α-PbO2-type SnO2 (Pbcn), Ca substituting for Sn, 1 in 8 / DD-RSH-CAM (remark: doubtful) / calculated largest E$_g$ near the Fermi energy: 3.363 eV; vs measured: SnO2 (Pbcn): band gap = 3.74 eV (film, optical transmission)
SrAu2Cu (R-3m), (11-20) surface, 11.1 Å film / HSE06 hybrid DFT / calculated bandgap energy: 0.00 eV
zincblende HgTe, Co at the Hg position (Co$_{Hg}$), 1/16 substitution / r2SCAN+rVV10 / substitutional energy: 0.43 eV
ZrTi$_2$N$_4$ (Cmcm), Ta at the Ti position (Ta$_{Ti}$), 1/12 substitution / HSE06 hybrid DFT / density of states within about 0.4 eV of the Fermi energy: 0.049 states/eV per atom
CdHgTe2 (Pm), Ga substituting for Hg (site 1 of 3), 1 in 6 / BEEF-vdW / substitutional energy: -0.22 eV
Y$_2$AuP$_2$O (C2/m), S at the O position (S$_{O}$), 1/6 substitution / r2SCAN meta-GGA / unit-cell edge length a: 14.97 Å / cell parameter along the b axis: 4.175 Å / unit-cell edge length c: 9.691 Å / doped-site bond distance d$_{avg}$, averaged over the 4 nearest neighbours: 2.595 Å / lattice volume change on a per-atom basis: 2.134 %
Ti$_5$Ga$_2$Sn (Fmmm), neutral Sn-on-Ti antisite (Sn$_{Ti}$) (site 3 of 3), 32-site supercell / BEEF-vdW / density of states within about 0.4 eV of the Fermi energy: 1.144 states/eV per atom
ordered ZrSe$_{1.5}$Te$_{0.5}$ (Cc), 2D form, N = 2 layers / HSE06+D3 / mean nearest-neighbour distance: 2.710 Å / thickness between the outermost atoms: 10.06 Å / mean interlayer distance: 6.678 Å
Fe$_6$CoNi$_5$ (P4/mmm), Ru at the Co position (Ru$_{Co}$), 1/4 substitution / DFT (PBEsol) / density of states within about 0.4 eV of the Fermi energy: 0.994 states/eV per atom / electron spin polarization in an energy window around E$_F$: -11.29 % / total magnetic moment per cell: 74.79 Bohr magnetons / maximum local spin moment: 2.598 Bohr magnetons
Mg$_6$Bi$_2$N (Fm$\bar{3}$m), neutral Mg-site vacancy (V$_{Mg}$), 36-site supercell / DFT (PBEsol) / density of states within about 0.4 eV of the Fermi energy: 0.187 states/eV per atom
Sc$_4$AsTe$_3$ (I4/mmm), (100) surface plane, film thickness 14.2 Å / vdW-DF3-opt2 (remark: doubtful: it includes the strain energy of another functional's geometry) / surface energy per unit area: 0.57 J m⁻²
Fe$_2$Pd$_8$Ag (C2/m), (100) surface plane, film thickness 19.8 Å / r2SCAN meta-GGA (remark: doubtful: the result may have an error that comes from the set-up or the analysis) / maximum local spin moment: 3.628 Bohr magnetons
CdPb$_3$Ta$_4$O$_{14}$ (R$\bar{3}$m) / MACE-MPA-0+D3(BJ) (machine-learned potential) / V/N: 13.8 Å³ per atom
La$_5$Pb$_3$Sb (P6$_3$/mcm) / DFT (PBEsol) / density of states within about 0.4 eV of the Fermi energy: 0.995 states/eV per atom
SrCaAg (C2/m), (001) surface plane, film thickness 7.2 Å / DFT (PBEsol) / calculated bandgap energy: 0.00 eV
ordered In$_{0.2}$Al$_{0.8}$P$_{0.8}$As$_{0.2}$ (R3m) / DFT (PBEsol) / lowest optical phonon frequency at Γ (imaginary shown as negative): 48.05 cm-1
Y$_4$AgZn (P4/mmm), (110) surface plane, film thickness 5.0 Å / DFT (PBEsol) / WF: 3.14 eV
MgTe$_2$ (Pnnm), (010) surface plane, film thickness 10.6 Å / DFT-LDA (remark: doubtful: it includes the strain energy of another functional's geometry) / surface energy per unit area: 0.43 J m⁻²
RbTlI$_2$ (R$\bar{3}$m) / r2SCAN meta-GGA / unit-cell edge length a: 5.110 Å / unit-cell edge length c: 25.07 Å / ρ: 4.776 g/cm^3 / mean nearest-neighbour distance: 3.588 Å / shortest interatomic contact: 3.560 Å
PdSi$_2$ (Pnnm) / r2SCAN meta-GGA / unit-cell edge length a: 5.762 Å / cell parameter along the b axis: 5.952 Å / unit-cell edge length c: 2.769 Å / ρ: 5.684 g/cm^3 / mean nearest-neighbour distance: 2.398 Å / mean interatomic distance between palladium and its 8 nearest neighbouring atoms: 2.546 Å
cubic double perovskite Sr$_2$AlTaO$_6$, Ga at the Ta position (Ga$_{Ta}$), 1/4 substitution / DFT (PBEsol) (remark: doubtful) / substitutional energy: 7.95 eV
Ti$_4$CSb$_2$ (I4/mmm), (001) surface plane, film thickness 14.0 Å / r2SCAN meta-GGA / mean nearest-neighbour distance: 2.298 Å / film thickness (nucleus to nucleus): 11.52 Å / shortest interatomic contact: 2.006 Å
YPd$_7$Si$_2$ (I4/mmm), (100) surface plane, film thickness 8.0 Å / HSE06 hybrid DFT (remark: doubtful: it includes the strain energy of another functional's geometry) / surface energy per unit area: 1.46 J m⁻²
ordered HfZr$_{0.5}$Ti$_{0.5}$N (Amm2), neutral Hf-site vacancy (V$_{Hf}$), 24-site supercell / r2SCAN+SOC / density of states within about 0.4 eV of the Fermi energy: 0.529 states/eV per atom